Calculated properties

| compound | space group | case | functional | result | lab value |
|---|---|---|---|---|---|
| In₂AlNAs₂ | Imm2 | [001]–[010] shear strain: +2.4% | PBEsol | electronic DOS in a window of about ±0.2 eV centered on the Fermi energy 0.094 states/eV per atom; strain energy 1.454 meV atom⁻¹; τ_shear 0.917 GPa | - |
| MnCoB₂ | Pmn2₁ | - | PBEsol | maximum first-shell Co–neighbour separation r_max 2.119 Å | - |
| Na₄B₂O₅ | C2/c | (100) plane strained biaxially by +2% | PET-MAD-S 1.6 (machine-learned potential) | volume 11.4 A^3/atom | unstrained Na4B2O5 (C2/c): volume 11.42 Å³/atom (diffraction) |
| In3AlNAs3 | P3m1 | - | PBEsol | calculated band-gap energy 0.00 eV | - |